Simulation summary

Compound; Space group; Case; Functional; Remark; Result; observed
SiGe; Amm2; under -1.2% of biaxial strain in the (100) plane ({110} on the underlying cubic axes); DFT (PBE); -; "calculated widest gap near the Fermi level 0.367 eV; calculated gap between filled and empty levels 0.367 eV"; Si0.5Ge0.5 (alloy, amorphous): optical gap 1.45 eV (film, hydrogenated a-Si,Ge:H, about 50 at.% Ge, glow discharge, Tauc plot)
Na3AuO; Pm-3m; -; DFT (PBEsol); -; "shear modulus (Hill average) 21.65 GPa; Young's modulus (Hill average) 53.75 GPa; elastic constant C11 69.44 GPa; elastic constant C12 17.18 GPa; elastic constant C44 19.09 GPa; highest zone-centre vibration of the computed cell 368.5 cm⁻¹"; -
MnMo; Cmmm; (100) surface plane, 9.3 Å thin film; PET-OMat-S (machine-learned potential); -; surface energy 2.74 J/m²; -
NiIBr; -; freestanding sheet; HSE06 hybrid DFT; -; magnetic moment 0.67 μB per atom; -
rhombohedral aluminum carbide; -; (11-20) surface plane, 8.3 Å thin film; PET-OMAD-S (machine-learned potential); -; surface energy 1.99 J/m²; -
lanthanum yttrium oxide (LaYO3); P3m1; Y-site Zr, doped with 16.7% zirconium; DFT (PBEsol); -; "lattice constant a 3.770 Å; lattice constant c 5.940 Å; mean distance from the doped site to its 4 nearest neighbours 2.050 Å; change in volume per atom -0.295 %"; -
Pt2GeSi; Pmn2_1; (100) surface plane, 5.4 Å thin film; DFT (PBEsol); -; work function 4.83 eV; -
Hf3CN2; I4/mmm; (001) surface, 6.9 Å film; DFT (PBE); -; density of states within about 0.2 eV of the Fermi level 0.251 states/eV per atom; -
ReAuO4; I4_1/a; -; DFT (PBEsol); doubtful: the cell is unstable against strain in DFT; "elastic constant C11 57.99 GPa; elastic constant C12 26.66 GPa; elastic constant C13 50.43 GPa; elastic constant C33 91.56 GPa; elastic constant C44 -21.33 GPa"; -
3R-molybdenum ditelluride; R3m; -; rev-vdW-DF2; -; volume 25.5 Å³ per atom; MoTe2 (P63/mmc): volume 24.96 Å³/atom (diffraction)
Ga2CaGeTe; P6_3mc; -; PET-MAD-S 1.6 (machine-learned potential); -; "elastic constant C44 24.80 GPa; Poisson's ratio (Hill average) 0.243; longitudinal speed of sound in a polycrystal 4.189 km/s; transverse speed of sound in a polycrystal 2.441 km/s; elastic Debye temperature 271.4 K"; -
Zr2Hf3S3Se7; P3m1; S-site Cl (site 3 of 3), 1 of 9 replaced; r2SCAN+rVV10; doubtful; "net spin moment of the cell 0.466 μB; largest spin moment on one atom 0.064 μB"; -
beryllium chloride (BeCl2); C2/c; Cl-site S, 1 of 20 replaced; MACE-MPA-0+D3(BJ) (machine-learned potential); -; substitution energy 2.80 eV; -
ZrHfGe2O8; I-4; Ge-site Ga (site 1 of 2), 1 of 4 replaced; DFT (PBE); -; "lattice constant a 4.927 Å; lattice constant c 10.62 Å; mean distance from the doped site to its 4 nearest neighbours 1.881 Å; change in volume per atom 0.923 %"; -
Rb2ClBr; P4/mmm; (110) surface plane, 14.5 Å thin film; DFT (PBEsol); -; ionization energy 5.39 eV; -
HfZrO4; I41/a; -; r2SCAN meta-GGA; doubtful: it includes the strain energy of another functional's geometry; formation energy -3.82 eV per atom; -
Ti2ZrN3; P-3m1; -; PET-OMat-S (machine-learned potential); -; formation energy -1.75 eV per atom; -
SnCu4P10; R3m; neutral vacant Cu site (3-fold site), 30-atom supercell, referenced to the pure elements; r2SCAN+D3(BJ)-ATM; -; formation energy 1.56 eV; -
vacancy-ordered double perovskite cesium hexachloroplumbate(IV); Fm-3m; -; MACE-MPA-0+D3(BJ) (machine-learned potential); -; volume 32.6 Å³ per atom; volume 31.57 Å³/atom (diffraction)
Sb2SeTe2; R3m; freestanding sheet, N = 3 layers; PET-OMat-S+D3(BJ) (machine-learned potential); -; cleavage energy 0.42 J/m²; -
La2Si3N4O3; P-421m; (100) surface, 11.7 Å film; vdW-DF-cx; -; ionization energy 3.96 eV; -
W2SnTiS4Se4; -; freestanding sheet; optB86b-vdW; -; density of states within about 0.4 eV of the Fermi level 0.407 states/eV per atom; -
MgBaNa2N2O8; P-3; -; DFT (PBE); -; static dielectric constant 12.2; -
ferroelectric orthorhombic zirconia; -; (100) surface plane, 7.9 Å thin film; DFT (PBEsol); -; electron affinity 3.74 eV; ZrO2 (phase not stated): electron affinity 2.5 eV